Within HSEsol, magnesium aluminate spinel is found to have a rigidity modulus μ of the isotropic aggregate of 108 GPa, a polycrystalline Young's modulus E of 275 GPa, a Poisson coefficient ν in the isotropic approximation of 0.280, a C11 of 291 GPa, a C12 of 167 GPa and a C13 of 167 GPa. In experiments on MgAl2O4 (Fd-3m), the shear modulus is 104 GPa (spinel, ceramic, hot-pressed, theoretically dense), the Young's modulus is 238 GPa (spinel, ceramic, 5% porosity), the Poisson's ratio is 0.26 (spinel, polycrystal), the C11 is 282 GPa (spinel, 298 K) and the C12 is 153 GPa (cubic, single crystal). TlCl (space group Pm-3m) was studied in BLYP, where its rigidity modulus μ of the isotropic aggregate equals 4.32 GPa, its polycrystalline Young's modulus E equals 12.0 GPa, its Poisson coefficient ν in the isotropic approximation equals 0.389, its C11 equals 35.6 GPa, its C12 equals 9.3 GPa and its C13 equals 9.3 GPa. In experiments on TlCl (Pm-3m), the shear modulus is 9.24 GPa (CsCl type, 300 K, Hill average from single-crystal constants, ultrasonic pulse), the Young's modulus is 24 GPa, the Poisson's ratio is 0.33 (CsCl type, 300 K, Hill average from single-crystal constants, ultrasonic pulse), the C11 is 40.1 GPa (single crystal) and the C12 is 15.5 GPa (single crystal). calcium magnesium orthosilicate olivine was studied in r2SCAN+D3, where its rigidity modulus μ of the isotropic aggregate equals 60.1 GPa, its polycrystalline Young's modulus E equals 153 GPa, its Poisson coefficient ν in the isotropic approximation equals 0.276, its C11 equals 159 GPa, its C12 equals 84.0 GPa and its C13 equals 63.7 GPa. Experiment gives it a shear modulus of 55.2 GPa (monticellite (olivine), single crystal, 298 K, isotropic average). Within PBE0, cubic boron arsenide is found to have a rigidity modulus μ of the isotropic aggregate of 140 GPa, a polycrystalline Young's modulus E of 319 GPa, a Poisson coefficient ν in the isotropic approximation of 0.137, a C11 of 297 GPa, a C12 of 71.1 GPa and a C13 of 71.1 GPa. As measured, it has a shear modulus of 128 GPa (zinc blende, single crystal, from measured elastic constants), a Young's modulus of 388 GPa (cubic, single crystal), a Poisson's ratio of 0.22 (cubic), a C11 of 291 GPa (single crystal, 295 K, picosecond interferometry) and a C12 of 79.5 GPa (zinc blende, single crystal, from C11 and literature bulk modulus). Within r2SCAN+rVV10, cubic magnesium stannide is found to have a rigidity modulus μ of the isotropic aggregate of 36.9 GPa, a polycrystalline Young's modulus E of 87.8 GPa, a Poisson coefficient ν in the isotropic approximation of 0.190, a C11 of 89.7 GPa, a C12 of 25.8 GPa and a C13 of 25.8 GPa. Experimentally, it has a shear modulus of 34.2 GPa (single crystal, isotropic average of measured single-crystal elastic constants), a C11 of 82.4 GPa and a C12 of 20.8 GPa (sound velocities). Within vdW-DF-cx, cubic gadolinium hexaboride (space group Pm-3m) is found to have a rigidity modulus μ of the isotropic aggregate of 94.4 GPa, a polycrystalline Young's modulus E of 239 GPa, a Poisson coefficient ν in the isotropic approximation of 0.266, a C11 of 465 GPa, a C12 of 22.3 GPa and a C13 of 22.3 GPa. Experiment gives GdB6 (Pm-3m) a Young's modulus of 209 GPa (polycrystal, 96.7% dense), a C11 of 467 GPa (single crystal, 200 K, ultrasonic) and a C12 of 51 GPa (single crystal, 200 K, ultrasonic). diamond cubic Si (space group Fd-3m) was studied in B3LYP, where its rigidity modulus μ of the isotropic aggregate equals 70.4 GPa, its polycrystalline Young's modulus E equals 167 GPa, its Poisson coefficient ν in the isotropic approximation equals 0.188, its C11 equals 163 GPa, its C12 equals 52.5 GPa and its C13 equals 52.5 GPa. Measurements on it find a shear modulus of 66.2 GPa, a Young's modulus of 160 GPa (300 K, nominal value), a Poisson's ratio of 0.28 (cubic), a C11 of 165.8 GPa (cubic, 298 K), a C12 of 64 GPa (cubic, single crystal, 298 K) and a C13 of 67.4 GPa (single crystal, sample axes, axes 1 and 2 not cube axes, laser ultrasonics group velocity). monoclinic GdCOB (space group Cm) was studied in HSEsol, where its rigidity modulus μ of the isotropic aggregate equals 45.4 GPa, its polycrystalline Young's modulus E equals 120 GPa, its Poisson coefficient ν in the isotropic approximation equals 0.319, its C11 equals 180 GPa, its C12 equals 70.6 GPa and its C13 equals 87.2 GPa. rocksalt tin telluride was studied in r2SCANh, where its rigidity modulus μ of the isotropic aggregate equals 30.6 GPa, its polycrystalline Young's modulus E equals 74.5 GPa, its Poisson coefficient ν in the isotropic approximation equals 0.218, its C11 equals 128 GPa, its C12 equals 2.3 GPa and its C13 equals 2.3 GPa. Experiment gives SnTe (Fm-3m) a shear modulus of 19.7 GPa (ultrasonic pulse echo), a Young's modulus of 51.2 GPa (ultrasonic pulse echo), a Poisson's ratio of 0.3 (ultrasonic pulse echo), a C11 of 112.5 GPa (298 K) and a C12 of 2.1 GPa (cubic, 293 K). Within revTPSS, rock-salt ZrC (space group Fm-3m) is found to have a rigidity modulus μ of the isotropic aggregate of 169 GPa, a polycrystalline Young's modulus E of 408 GPa, a Poisson coefficient ν in the isotropic approximation of 0.203, a C11 of 492 GPa, a C12 of 97.4 GPa and a C13 of 97.4 GPa. Experimentally, it has a shear modulus of 162 GPa, a Young's modulus of 400 GPa (ceramic, typical value), a Poisson's ratio of 0.19 (cubic), a C11 of 472 GPa (single crystal, 298 K, carbon-deficient, ZrC0.89 to ZrC0.94) and a C12 of 98.7 GPa (single crystal, 298 K, carbon-deficient, ZrC0.89 to ZrC0.94). monoclinic H2Mg7O16Si4 (space group C2) was studied in RPBE, where its rigidity modulus μ of the isotropic aggregate equals 75.1 GPa, its polycrystalline Young's modulus E equals 185 GPa and its Poisson coefficient ν in the isotropic approximation equals 0.233. Within r2SCAN+D4, rocksalt europium selenide (space group Fm-3m) is found to have a rigidity modulus μ of the isotropic aggregate of 35.0 GPa, a polycrystalline Young's modulus E of 84.3 GPa, a Poisson coefficient ν in the isotropic approximation of 0.206, a C11 of 126 GPa, a C12 of 8.6 GPa and a C13 of 8.6 GPa. In the lab, it shows a C11 of 116 GPa (cubic, 77 K) and a C12 of 12 GPa (cubic, 77 K).